First-principles data

Q: What does r²SCAN+rVV10 give for Cl substituting for S in NbMo3SSe7 (P3m1) (1 in 4)?
A: The lattice parameter along the a axis is 3.334 Å, the length of lattice vector c is 25.82 Å, the mean dopant–neighbour distance over the 3 closest atoms is 2.521 Å and the relative variation of the volume per atom is 0.052 %.

Q: What does r2SCAN meta-GGA give for K5H3F2 (No. 12)?
A: The lattice parameter along the a axis is 12.86 Å, the cell length b is 3.883 Å, the length of lattice vector c is 9.512 Å, the calculated density is 1.900 g/cm³, the mean nearest-neighbour (NN) spacing is 2.709 Å and the conventional unit cell angle β is 119.5 °.

Task: estimate the r2SCAN meta-GGA result for YbBi2O4Br (No. 123).
Answer: lattice parameter along the a axis 3.875 Å and length of lattice vector c 9.184 Å
In the lab, it shows a = 3.849, c = 9.13 Å (diffraction).

Q: What does r2SCAN meta-GGA give for a Sn substitutional on In (Sn_In) in TaRu2In intermetallic (No. 123) (1 in 8)?
A: The lattice parameter along the a axis is 3.189 Å, the length of lattice vector c is 6.327 Å, the mean dopant–neighbour distance over the 14 closest atoms is 2.964 Å and the relative variation of the volume per atom is 0.021 %.

Q: What does r2SCAN meta-GGA give for GaAl7P7As (Cm)?
A: The lattice parameter along the a axis is 25.50 Å, the cell length b is 3.890 Å, the length of lattice vector c is 6.735 Å and the conventional unit cell angle β is 95.03 °.

Task: estimate the r2SCAN meta-GGA result for a Ge substitutional on Mg (Ge_Mg) in antifluorite Mg2C (1 in 32).
Answer: lattice parameter along the a axis 5.414 Å, mean dopant–neighbour distance over the 4 closest atoms 2.186 Å and relative variation of the volume per atom -0.443 %

Q: What does r2SCAN meta-GGA give for an In substitutional on Ru (In_Ru) in marcasite-type RuN2 (1 in 8)?
A: The lattice parameter along the a axis is 4.064 Å, the cell length b is 4.922 Å, the length of lattice vector c is 2.786 Å, the mean dopant–neighbour distance over the 6 closest atoms is 2.227 Å and the relative variation of the volume per atom is 3.437 %.

Q: What does DFT (PBEsol) give for Sc3Fe4Ge2Si2 (No. 71) (remark: not the ground state)?
A: The lattice parameter along the a axis is 3.823 Å, the cell length b is 6.569 Å and the length of lattice vector c is 12.64 Å.

Q: What does r2SCAN meta-GGA give for FeCoAl intermetallic (No. 156)?
A: The lattice parameter along the a axis is 4.014 Å and the length of lattice vector c is 5.003 Å.

Task: estimate the r2SCAN meta-GGA result for a P substitutional on Te (P_Te) (5-fold site) in barium tin telluride Ba2SnTe3 (No. 2) (1 in 18) (remark: doubtful: the cells may differ in a second way, such as a distortion that only some of them made, so their differences needn't come from the stated change).
Answer: lattice parameter along the a axis 6.987 Å, cell length b 8.536 Å, length of lattice vector c 9.732 Å and relative variation of the volume per atom 0.801 %

Task: estimate the HSE06 hybrid DFT result for Zr2N2O (No. 139).
Answer: lattice parameter along the a axis 3.999 Å, length of lattice vector c 11.03 Å, calculated density 4.264 g/cm³, mean nearest-neighbour (NN) spacing 2.036 Å and mean Zr–neighbor distance (5 nearest neighbors) 2.114 Å

Q: What does r2SCAN meta-GGA give for B20 RuSi?
A: The lattice parameter along the a axis is 4.709 Å.
As measured, it has a = 4.703 Å (FeSi type).

Q: What does HSE06 hybrid DFT give for Te substituting for At (site 2 of 3) in K4NaAt5 (R-3m) (1 in 15)?
A: The lattice parameter along the a axis is 5.073 Å, the length of lattice vector c is 63.20 Å, the mean dopant–neighbour distance over the 6 closest atoms is 3.635 Å and the relative variation of the volume per atom is -0.269 %.

Task: estimate the r2SCAN meta-GGA result for the lanthanum nickel silicide LaNi2Si2 (No. 129).
Answer: lattice parameter along the a axis 4.071 Å and length of lattice vector c 9.703 Å

Q: What does r2SCAN meta-GGA give for CsCO3 (No. 167)?
A: The lattice parameter along the a axis is 5.990 Å, the length of lattice vector c is 22.77 Å, the calculated density is 2.716 g/cm³, the mean nearest-neighbour (NN) spacing is 1.634 Å and the minimum distance between any two atoms is 1.269 Å.

Q: What does r2SCAN meta-GGA give for HfTiMoPd intermetallic (No. 99)?
A: The lattice parameter along the a axis is 3.248 Å and the length of lattice vector c is 6.389 Å.

Task: estimate the r2SCAN meta-GGA result for Se substituting for I (1-fold site) in RbC2N2I3 (Pmmn) (1 in 12).
Answer: lattice parameter along the a axis 6.945 Å, cell length b 16.07 Å, length of lattice vector c 4.457 Å, mean distance between the dopant and the closest atom 1.814 Å and relative variation of the volume per atom -0.610 %

Task: estimate the r²SCAN+D3(BJ) result for V substituting for Sn in 2H-SnS2 (P-3m1) (1 in 9).
Answer: lattice parameter along the a axis 3.635 Å, length of lattice vector c 5.888 Å, mean dopant–neighbour distance over the 6 closest atoms 2.428 Å and relative variation of the volume per atom -2.078 %

Q: What does r2SCAN meta-GGA give for CoGa2 (I4/mmm)?
A: The lattice parameter along the a axis is 3.967 Å, the length of lattice vector c is 11.18 Å, the calculated density is 7.494 g/cm³, the mean nearest-neighbour (NN) spacing is 2.410 Å and the minimum distance between any two atoms is 2.374 Å.

Q: What does DFT (PBEsol) give for LaCo2 intermetallic (No. 191)?
A: The lattice parameter along the a axis is 3.878 Å, the length of lattice vector c is 4.203 Å, the calculated density is 7.787 g/cm³, the mean nearest-neighbour (NN) spacing is 2.516 Å and the minimum distance between any two atoms is 2.239 Å.

Q: What does DFT (PBEsol) give for the scandium bismuth oxide Sc4Bi2O (No. 139)?
A: The lattice parameter along the a axis is 4.281 Å, the length of lattice vector c is 15.40 Å, the calculated density is 7.219 g/cm³, the mean nearest-neighbour (NN) spacing is 2.481 Å and the minimum distance between any two atoms is 2.141 Å.

Q: What does r²SCAN+D3(BJ) give for P substituting for S (site 7 of 7) in W4S7Te (Pm) (1 in 28)?
A: The lattice parameter along the a axis is 5.554 Å, the cell length b is 3.215 Å, the length of lattice vector c is 12.69 Å, the mean dopant–neighbour distance over the 3 closest atoms is 2.414 Å and the relative variation of the volume per atom is -0.374 %.

Q: What does r2SCAN meta-GGA give for ordered AgTe0.5S1.5 (No. 9)?
A: The lattice parameter along the a axis is 6.835 Å, the cell length b is 11.56 Å and the length of lattice vector c is 7.937 Å.
In the lab, it shows a = 6.783, b = 11.567, c = 7.693 Å (single crystal, 300 K, single-crystal X-ray diffraction, on the paper's own axes).

Q: What does r2SCAN meta-GGA give for the hafnium tantalum niobium carbide Hf3Ta4NbC8 (No. 8)?
A: The lattice parameter along the a axis is 5.537 Å, the cell length b is 3.197 Å and the length of lattice vector c is 21.03 Å.

Q: What does r2SCAN meta-GGA give for a C substitutional on N (C_N) (next to 3 Mg, 2 Ta and 1 Ti) in magnesium tantalum titanium nitride Mg4Ta3TiN8 (No. 166) (1 in 16)?
A: The lattice parameter along the a axis is 6.105 Å, the length of lattice vector c is 15.34 Å, the mean dopant–neighbour distance over the 6 closest atoms is 2.170 Å and the relative variation of the volume per atom is 0.765 %.

Task: estimate the r2SCAN meta-GGA result for a Cd substitutional on Ga (Cd_Ga) (site 1 of 3) in indium gallium aluminum nitride InGa3Al2N6 (No. 156) (1 in 12).
Answer: lattice parameter along the a axis 3.224 Å, length of lattice vector c 15.86 Å, mean dopant–neighbour distance over the 4 closest atoms 2.172 Å and relative variation of the volume per atom 1.315 %

Task: estimate the r2SCAN meta-GGA result for a Ga substitutional on Zn (Ga_Zn) (site 4 of 5) in ordered Mg0.125Hg0.25Zn0.625S (No. 156) (1 in 15).
Answer: lattice parameter along the a axis 3.914 Å, length of lattice vector c 26.07 Å, mean dopant–neighbour distance over the 4 closest atoms 2.346 Å and relative variation of the volume per atom 0.875 %

Q: What does DFT (PBEsol) give for a Pb substitutional on Ti (Pb_Ti) in ScHf2Zr4Ti intermetallic (No. 123) (1 in 4)?
A: The lattice parameter along the a axis is 4.425 Å, the length of lattice vector c is 8.838 Å, the mean dopant–neighbour distance over the 12 closest atoms is 3.144 Å and the relative variation of the volume per atom is 1.197 %.

Q: What does r2SCAN meta-GGA give for As substituting for O in CsK4CuO2Se (P4/mmm) (1 in 8)?
A: The lattice parameter along the a axis is 5.377 Å, the length of lattice vector c is 9.623 Å, the mean distance between the dopant and the closest atom is 2.135 Å and the relative variation of the volume per atom is 6.217 %.

Task: estimate the r2SCAN meta-GGA result for Zr3Ti3NbN7 (R3m).
Answer: lattice parameter along the a axis 3.120 Å and length of lattice vector c 53.63 Å

Task: estimate the DFT (PBEsol) result for SrAgIn2Sn (I4mm).
Answer: lattice parameter along the a axis 4.606 Å, length of lattice vector c 12.37 Å, calculated density 6.883 g/cm³, mean nearest-neighbour (NN) spacing 2.891 Å and minimum distance between any two atoms 2.680 Å

Task: estimate the r2SCAN meta-GGA result for an In substitutional on Ga (In_Ga) (2-fold site) in ScNiGa4 intermetallic (No. 11) (1 in 16).
Answer: lattice parameter along the a axis 3.980 Å, cell length b 6.578 Å, length of lattice vector c 7.631 Å, mean distance between the dopant and the closest atom 2.495 Å and relative variation of the volume per atom 1.966 %